Simulation summary

formula; symmetry; system; expt.; functional; average volume per atom [Å3/atom]
β-GaS; -; at p = 1 GPa; GaS (P63/mmc) at ambient pressure: volume = 21.57 Å³/atom (diffraction); HSE06+D3; 21.2
PdK₂F₃I; Amm2, #38; -; -; GGA-PBEsol; 20.9
Zr2TiPd2Si3; Cmc21; -; -; GGA-PBEsol; 15.9
B3 BeTe; -; +1.2% strain applied along the [110] axis; -; r²SCAN; 22.8
Hg2Cd6S7Se; P3m1; +1% biaxial strain in the (11-20) plane; -; GGA-PBEsol; 25.6
Ta₂LiNaO₆; R3, #146; ordered, space group R3, 23% unlike pairs; -; r²SCAN+D3(BJ); 12.0
Sr₂SI₂; R3̄m, #166; -; -; r²SCAN+D3(BJ); 36.9
Cr4RuIr4; Imm2; -; -; MACE-MPA-0 (machine-learned potential); 13.4